Calculated properties

| formula | space group | case | expt. | functional | remark | result |
|---|---|---|---|---|---|---|
| La2BiTe | Cmme | +1.5% biaxial strain parallel to (001), zero out-of-plane strain | - | PET-OMat-S (machine-learned potential) | - | E_strained − E_unstrained 5.416 meV per atom; direction-averaged in-plane stress σip (positive for tension) 1.602 GPa |
| pavonite (AgBi3S5) | - | biaxial ε∥ = -1.5%, (100) plane | - | PET-MAD-S 1.6 (machine-learned potential) | - | E_strained − E_unstrained 2.082 meV per atom; direction-averaged in-plane stress σip (positive for tension) -0.883 GPa |
| Ir3Fe3Cu2 | Cmmm | biaxial ε∥ = -3.6%, (001) plane | - | HSE | - | density of electronic states g(E) within roughly 0.2 eV on either side of the Fermi level 0.364 states/eV per atom; near-EF spin polarization -19.96 %; max. atomic spin moment ms 3.514 Bohr magnetons |
| W4MoGe3 | I4/mcm | - | - | vdW-DF-cx | - | density of electronic states g(E) within roughly 0.4 eV on either side of the Fermi level 0.600 states/eV per atom |
| eta-AuSn4 | Ccce | biaxial ε∥ = -1%, (001) plane | unstrained AuSn4 (Aea2): volume 24.84 Å³/atom (diffraction) | GGA-PBEsol | - | cell volume per atom 24.6 A^3/atom |
| Ti2CoCu | I4/mmm | - | - | GGA-PBEsol | - | cell volume per atom 13.3 A^3/atom |
| GeAs2Te4 | R-3m | uniaxial ε_[11-20] = +2%, ε⊥ = 0 | - | rev-vdW-DF2 | - | mean nearest-neighbor separation 2.903 Å; d_min(As–first shell) 2.855 Å; maximum distance from As to its first-shell neighbors 3.037 Å |
| Hf2Cu2PbSiAs2 | P-4m2 | - | - | PET-OMat-S (machine-learned potential) | - | enthalpy of formation -0.28 eV per atom |
| AgZnGaS3 | Cm | biaxial ε∥ = +2%, (001) plane | - | mBJ | - | calculated min. direct gap 1.890 eV |
| Cs5KSb2 | P-6m2 | - | - | r²SCAN | - | cell volume per atom 53.8 A^3/atom |
| Pb2CdSnS4 | Pmm2 | - | - | GGA-PBEsol | - | cell volume per atom 23.7 A^3/atom |
| Al3N2As | I-4m2 | biaxial ε∥ = +1.5%, (001) plane | - | PET-OMAD-S (machine-learned potential) | - | cell volume per atom 13.9 A^3/atom |
| MnFe6Ge | P-6m2 | +1.2% axial strain in the [11-20] direction | - | GGA-PBEsol | doubtful | calculated energy band gap 0.00 eV |
| C12H16Cl4N2O6Pt | P-1 | under 2 GPa | - | HSE06+D3(BJ) | - | average electron effective mass 1.92 m₀ |
| tricobalt phosphide (Co3P) | I-4 | lattice fixed to that of Mn3P | - | GGA-PBEsol | - | density of electronic states g(E) within roughly 0.4 eV on either side of the Fermi level 1.126 states/eV per atom; near-EF spin polarization -49.80 %; max. atomic spin moment ms 1.371 Bohr magnetons |
| W3VS6Se2 | P3m1 | under 2 GPa | - | LDA | - | net magnetization 0.05 Bohr magnetons per atom |